DFT results

Formula  Space group  Functional  Volume per atom [Å³/atom]  experimental value
B2 TiOs  Pm-3m  vdW-DF-cx  14.5  volume 14.47 Å³/atom (diffraction)
monoclinic AuInS<sub>3</sub>  No. 15  GGA-PBE  23.1  -